Computed values

When nickelous oxide (Fm-3m) is calculated with LAK (remark: not the ground state), the largest local spin magnetic moment μ_spin is 1.716 μB. Measurements on NiO (Fm-3m) find an ordered moment of 1.77 μB (for Ni).

We ran PBEsol on La2ScInO6 (P2_1/c) (-1.2% (001) biaxial strain) and found that its d_max from In to its first coordination shell is 2.196 Å and its out-of-plane strain ε⊥ for the (001) orientation is 1.219 %.

We ran PBE on InAlSe3 (R32) (remark: doubtful) and found that its C44 is 19.33 GPa, its ν (Hill average) is 0.337, its isotropic aggregate VP is 4.255 km s⁻¹, its polycrystalline transverse sound velocity is 2.111 km s⁻¹ and its Debye temperature ΘD from the average sound velocity is 245.1 K.

When Sr2TiNbO6 (P4/mmm) (+3% biaxial strain in (001), no Poisson relaxation) is calculated with MACE-MPA-0 (machine-learned potential), the lowest zone-center optical phonon frequency (negative if imaginary) is -104.5 cm^-1.

When Zn2SeTe (P3m1) is calculated with PBEsol, the mean atomic volume is 25.0 Å³/atom.

When copper dioxide (Fd-3m) is calculated with PBEsol, the average DOS within approximately ±0.4 eV of the Fermi level is 0.801 states/eV per atom, the spin polarization near EF is 58.70 % and the largest local spin magnetic moment μ_spin is 0.311 μB.

We ran PET-OMat-S+D3(BJ) (machine-learned potential) on ordered Ga0.5Al0.5As0.5Sb0.5 (Pmm2) ([100] axis strained by -2.25%, remaining dimensions unchanged) and found that its energy relative to the unstrained structure is 4.819 meV per atom and its uniaxial stress (tension positive) is -2.688 GPa.

We ran PBEsol+U on a 2D sheet of nickel(II) metavanadate (biaxial strain ε∥ = +0.5%) and found that its magnetic moment per atom is 0.22 μB/atom.

We ran r2SCAN on BAl2P2As (Imm2) and found that its calculated energy gap is 1.28 eV.

When CuInSi2O6 (C2/c) is calculated with PBEsol, the average nearest-neighbor distance at the 4-coordinate In site is 2.056 Å.

We ran r2SCAN on rubidium nickel trichloride (P6_3/mmc) and found that its mean atomic volume is 24.8 Å³/atom. In experiments on it, the volume is 24.74 Å³/atom (diffraction).

We ran rSCAN on a 2D sheet of palladous bromide (same cell size and shape as NiBr2) and found that its average DOS within approximately ±0.2 eV of the Fermi level is 1.685 states/eV per atom.